DFT results

Crystal; Symmetry; Case; Method; Remark; Result; experimental value
Re2SSe3; P3m1; -; PBE+D3(BJ); -; volume 18.4 Å³/atom; -
CdSnTe2; Cmmm; -; DFT (LDA); -; volume 28.3 Å³/atom; -
Pt₅SSe₅Te₄; P3m1; -; SevenNet-l3i5 (machine-learned potential); doubtful: it includes the strain energy of another functional's geometry; formation energy from the elements -0.33 eV atom⁻¹; -
Sr₃ZrRhO₇; I4mm; -; SevenNet-0 (machine-learned potential); -; formation energy from the elements -2.48 eV atom⁻¹; -
SrCaAl₂O₆; P4/mmm; +1.5% uniaxial strain along [001], other dimensions held; DFT-PBEsol; -; density of states N(E) averaged over approximately EF ± 0.2 eV 0.640 states/eV per atom; -
Zn3SSe2; P3m1; -; DFT-PBEsol; -; formation energy from the elements -0.71 eV atom⁻¹; -
SrCo₂O₃; Cmmm; spins alternating (001) planes; PW91+U; -; "density of states N(E) averaged over approximately EF ± 0.4 eV 0.659 states/eV per atom; maximum local spin moment 2.696 μB"; -
SrCaTi₂O₆; Cmmm; -; r2SCAN+D3(BJ)-ATM; -; hole effective mass (harmonic mean over directions) 1.144 m_0; -
cesium strontium bromide (CsSrBr₃); Pm3̄m; on the lattice of CsCaBr3; DFT-PBEsol; -; polycrystalline Poisson's ratio ν (Hill average) 0.345; -
barium yttrium niobate (Ba₂YNbO₆); Fm3̄m; -2% biaxial strain in the (111) plane; DFT (LDA); -; effective mass of electrons 0.61 m_0; -
CaCu₃Sn₄O₁₂; Im3̄; -; MACE-MPA-0 (machine-learned potential); -; volume 11.7 Å³/atom; -
BiSbTe₃; -; two-dimensional (2D) nanosheet; DFT (r2SCAN); -; EA 4.36 eV; -
SiSn; I-4m2; -; DFT-PBEsol; -; "density of states N(E) averaged over approximately EF ± 0.2 eV 0.420 states/eV per atom; average vF 12.08 10⁵ m/s"; -
Cd3SeTe2; P3m1; -; PET-OMAD-S (machine-learned potential); -; "Hill shear modulus 14.18 GPa; E_VRH 38.37 GPa; second-order elastic constant C11 66.92 GPa; second-order elastic constant C12 33.64 GPa; second-order elastic constant C13 29.99 GPa; second-order elastic constant C33 69.90 GPa"; -
ScVSi₂; Pmn2₁; +2% biaxial strain in the (001) plane; DFT-PBE; -; volume 15.9 Å³/atom; -
IrPtGe₂; Pmn2₁; -0.8% biaxial strain in the (001) plane; DFT-PBEsol; -; volume 15.6 Å³/atom; -
HfNF; P1̄; -; HSE06@PBE; -; calculated minimum direct energy gap 4.325 eV; -
KBiRu₂O₆; Imm2; -3% uniaxial strain along [001]; DFT-PBEsol; -; "density of states N(E) averaged over approximately EF ± 0.2 eV 0.584 states/eV per atom; spin polarisation in the vicinity of the Fermi level -11.29 %; maximum local spin moment 1.051 μB; E_strain 5.187 meV/atom; uniaxial tensile stress (negative in compression) -4.298 GPa"; -
Ca₃LaGe₈; P4̄m2; -; DFT-PBE; -; volume 24.3 Å³/atom; -
anatase titanium(IV) oxide; -; -1% biaxial strain in the (100) plane; DFT-PBEsol; without LO-TO splitting; top zone-centre optical mode 639 1/cm; unstrained TiO2 (anatase, I41/amd): highest zone-centre phonon 639 cm⁻¹ (powder, Raman)
V₅B₂Si; I4/mcm; -1% uniaxial strain along [110]; DFT-PBE; -; calculated energy band gap 0.00 eV; -
LuCoGa5; P4/mmm; -; DFT (r2SCAN); doubtful: it includes the strain energy of another functional's geometry; formation energy from the elements -0.44 eV atom⁻¹; -
Ca₂AgAuP₂; P6̄m2; on the lattice of Sr2AgAuP2; DFT (r2SCAN); -; calculated energy band gap 0.00 eV; -
BiSbSe₃; -; two-dimensional (2D) nanosheet; DFT-PBE; -; hole effective mass (harmonic mean over directions) 0.465 m_0; -